DFT results

formula, space group, system, functional, remark, result, lab value
ZnSiN2, R3m, at 6 GPa, PBE+D3(BJ), -, volume 10.2 Å³ per atom, -
cubic barium zirconate, Pm-3m, under uniaxial strain of -2% in the [111] direction, RPBE, -, "energy relative to the unstrained cell 4.352 meV/atom; uniaxial stress, positive in tension -4.289 GPa", -
Mg2TiGeO6, R3, -2.4% biaxial strain in the (10-10) plane, PBEsol0, -, calculated band gap 5.63 eV, -
CrPtAs, P-62m, -, SevenNet-0 (machine-learned potential), -, elastic constant C11 141.0 GPa; elastic constant C12 160.3 GPa; elastic constant C13 117.5 GPa; elastic constant C33 130.9 GPa; elastic constant C44 6.48 GPa, -
Cd4S3Se, P3m1, -, PBE, -, lowest optical phonon at the zone centre (negative if imaginary) 29.49 cm⁻¹, -
LaAl₆, Pm-3m, -, MACE-MPA-0 (machine-learned potential), -, lowest optical phonon at the zone centre (negative if imaginary) -139.8 cm⁻¹, -
cubic perovskite AlLaO₃, -, under uniaxial strain of +2% in the [110] direction, r²SCAN, -, calculated smallest direct gap 3.902 eV, "unstrained AlLaO3 (R-3c): band gap = 5.6 eV (single crystal, optical measurement)"
InAlN₂, P3m1, under uniaxial strain of -4.5% in the [0001] direction, PBEsol, doubtful, static dielectric constant 10.6, -
Li₅Cl₄Br, R-3m, -, PBE0, -, calculated band gap 7.24 eV, -
PbSi₁₁, P3m1, -, PBEsol, -, shear modulus (Hill average) 41.63 GPa; Young's modulus (Hill average) 107.0 GPa; elastic constant C11 142.4 GPa; elastic constant C12 54.10 GPa; elastic constant C13 49.67 GPa; elastic constant C33 157.8 GPa, -
SrBa₂F₆, P-3m1, -, MACE-MPA-0 (machine-learned potential), -, volume 19.6 Å³ per atom, -
MgGe₂TeO₆, Fm-3m, -, LAK, -, calculated smallest direct gap 2.586 eV, -
SrPbTi₂O₆, I-42m, under uniaxial strain of +1% in the [001] direction, SevenNet-l3i5+D3(BJ) (machine-learned potential), -, "energy relative to the unstrained cell 0.860 meV/atom; uniaxial stress, positive in tension 2.244 GPa", -
KCo₂In₉, P6/mmm, -3% (10-10) biaxial strain, r²SCAN, -, "density of states within about 0.4 eV of the Fermi level 0.277 states/eV per atom; energy relative to the unstrained cell 15.44 meV/atom; mean in-plane stress, positive in tension -3.723 GPa", -
IrNi3SiGe3, Pm, -, MACE-MPA-0 (machine-learned potential), -, volume 13.9 Å³ per atom, -
InPS₃, Immm, -, PET-OMat-S (machine-learned potential), -, volume 26.8 Å³ per atom, -
MnCrAl2, Fm-3m, on the lattice of MnCrGa2, PBE, -, net magnetic moment 1.09 μB per atom, -
MnCo₃, Pm-3m, in the unit cell of TiCo₃, SCAN, -, density of states within about 0.2 eV of the Fermi level 0.502 states/eV per atom; mean Fermi velocity 4.442 10⁵ m/s; spin polarisation near the Fermi level -40.85 %; largest spin moment on one atom 3.641 μB, "unstrained Co0.75Mn0.25 (alloy, Fm-3m): ordered moment = 0.6 μB (for Co, average moment)"
1T-titanium diselenide, P-3m1, pressurized to 2 GPa, LDA, -, density of states within about 0.2 eV of the Fermi level 0.319 states/eV per atom; mean Fermi velocity 4.736 10⁵ m/s, -
HfSeTe, P-6m2, in the unit cell of MoSeTe, r²SCAN, -, density of states within about 0.2 eV of the Fermi level 0.647 states/eV per atom, -
Ba₂TiRuO₆, P4/mmm, -, PBE, -, density of states within about 0.2 eV of the Fermi level 0.396 states/eV per atom; spin polarisation near the Fermi level 17.96 %; largest spin moment on one atom 0.474 μB, -
GeTi3O8, Cmmm, -, rev-vdW-DF2, -, volume 10.4 Å³ per atom, -
Ga₂PAs, P3m1, -, PBE+D3(BJ), -, calculated smallest direct gap 0.830 eV, "GaP0.5As0.5 (alloy, F-43m): smallest direct gap = 2.04 eV (polycrystal, 1e+17 carriers per cm³, 300 K, electroreflectance)"
Al₂PAs, R3m, +1% (0001) biaxial strain, GW (G0W0 from PBEsol), -, calculated band gap 2.06 eV, -
GeSi₂O₆, C222, -, PBEsol, -, volume 14.7 Å³ per atom, -
Ga8Te3Se3S2, Pm, -, HSE06@PBE, -, calculated smallest direct gap 1.144 eV, -
MoP, P-6m2, -2.4% biaxial strain in the (0001) plane, PBE, -, "density of states within about 0.2 eV of the Fermi level 0.360 states/eV per atom; mean Fermi velocity 6.654 10⁵ m/s; energy relative to the unstrained cell 20.77 meV/atom; mean in-plane stress, positive in tension -9.538 GPa", -
GdNiSb, F-43m, -, HSE06, -, net magnetic moment 2.33 μB per atom, -
rhombohedral aluminum carbide, -, +1.5% (0001) biaxial strain, PBEsol, -, lattice constant a 3.389 Å; lattice constant c 24.88 Å; density 2.898 g/cm³; mean distance to the nearest neighbour 1.977 Å; shortest distance from C to its first shell of neighbours 1.920 Å; longest distance from C to its first shell of neighbours 2.193 Å, "unstrained Al4C3 (D7_1 type, R-3m): a = 3.33, c = 24.98 Å; unstrained Al4C3 (hexagonal, R-3m): density = 2.95 g/cm³ (298 K)"
coccinite (mercuric iodide), -, -, r2SCAN+D4, -, mean electron effective mass 0.21 electron masses, "HgI2 (phase not stated): electron mass = 0.36 m_e (in the basal plane, polaron mass, at 5 K or lower, cyclotron resonance)"
WMo₃S₈, Cm, under uniaxial strain of -1% in the [010] direction, HSE06@PBE, -, calculated smallest direct gap 2.112 eV, -
chromium sulfide bromide, Pmmn, pressurized to 6 GPa, PBEsol, -, net magnetic moment 1.00 μB per atom, "CrSBr (orthorhombic layered van der Waals, Pmmn) at ambient pressure: saturation moment per atom = 0.9167 μB (single crystal, in a saturating field, magnetization)"